Calculations on L10 NiFe with MACE-MPA-0 (machine-learned potential) (remark: not the ground state) yield a mean atomic volume of 11.4 A^3/atom. When it is measured, the volume is 11.49 Å³/atom (diffraction). Calculations on MoRh$_5$ (Cmmm) with PBEsol+SOC yield a N(E) within ~0.2 eV of E$_F$ of 0.830 states/eV per atom.